First-principles data

Task: estimate the r2SCAN+rVV10 result for InSn2IBr4 (I4/mcm, #140) (remark: or more).
Answer: largest principal value of the conduction-band effective mass tensor 50 mₑ

Task: estimate the phonons alone in PBEsol, with the spins held in order, at 300 K result for Fe3C (P6_322, #182).
Answer: electron mean free path due to electron-phonon scattering at room temperature 5.2 nm and resistivity due to electron-phonon scattering at room temperature 25.05 uOhm cm
In the lab, Fe3C (Pnma) shows a resistivity of 100 μΩ cm (polycrystal, 295 K).

Task: estimate the r2SCAN meta-GGA result for YAu6 (R-3).
Answer: calculated band gap Eg 0.00 eV

Task: estimate the r2SCAN+rVV10 result for Cs2Ni3As3 (P-6m2, #187).
Answer: total magnetic moment per atom 0.00 μ_B/atom

Q: What does an independent-particle absorption spectrum (r2SCAN, shifted to HSE06's gap) give for K2PdF4 (C2/m, #12)?
A: The ε∞ (IPA) is 2.33, the Abbe coefficient is 50.3 and the calculated optical absorption edge minus bandgap is 0.09 eV.

Task: estimate the a calculation of effective masses (r2SCAN on HSE06's structure, without spin-orbit coupling) result for Zr2TiSnO8 (P2).
Answer: ⟨mh*⟩ (r²SCAN) 3.24 mₑ, electron effective mass for density of states calculations 5.50 mₑ, minimum directional electron effective mass 1.13 mₑ, largest principal value of the conduction-band effective mass tensor 13.25 mₑ, energy separation to the next conduction band at the CBM 0.61 eV and hole DOS mass 4.25 mₑ

Q: What does r2SCAN meta-GGA give for BaLa2ZnO5 (I4/mcm, #140)?
A: The formation energy per atom is -3.07 eV atom⁻¹.

Task: estimate the r2SCAN, averaged at 300 K result for cubic perovskite PbGeO3.
Answer: average hole effective mass 0.62 mₑ

Task: estimate the r2SCAN+rVV10 result for KBeBO3 (P63/m).
Answer: static dielectric constant κ 4.8

Task: estimate the r2SCAN meta-GGA result for NaRhS2 (R-3m) (temperature: 300).
Answer: maximum directional lattice thermal conductivity at room temperature from the Boltzmann transport equation with r2SCAN 13.32 W m⁻¹ K⁻¹, average lattice thermal conductivity κL at room temperature without isotope scattering (Boltzmann transport equation, r2SCAN) 9.84 W m⁻¹ K⁻¹, 4ph scattering rate Γ_4ph normalised by the total rate for heat-carrying modes at room temperature (BTE with r2SCAN force constants) 12 % and phonon mean free path at 50% cumulative lattice thermal conductivity at room temperature (BTE, r2SCAN) 32.6 nm

Task: estimate the DFT (PBEsol) result for ZrReBe (Pnma, #62).
Answer: formation energy per atom -0.29 eV atom⁻¹

Task: estimate the r2SCAN meta-GGA result for Cu6AlSn (Pmm2, #25).
Answer: calculated density 8.38 g/cc, ΔE vs. competing phases 35 meV/atom, cohesive energy per atom 3.85 eV atom⁻¹ and D(EF) 0.29 per eV per atom

Task: estimate the r2SCAN+rVV10 result for InGa2AsP2 (Cm, #8).
Answer: conduction-band effective mass 0.10 mₑ

Task: estimate the rev-vdW-DF2 result for Sr3N (P6_3/mcm, #193).
Answer: formation energy per atom -0.49 eV atom⁻¹

Task: estimate the r2SCAN meta-GGA result for TlBH4 (Cmcm, #63).
Answer: dS/dΩ of the strongest Raman line within 1800–2800 cm⁻¹ 433.0 10⁻⁹ per cm and steradian

Q: What does r2SCAN meta-GGA give for KGeClF2 (P2_1/m, #11)?
A: The formation energy per atom is -2.25 eV atom⁻¹.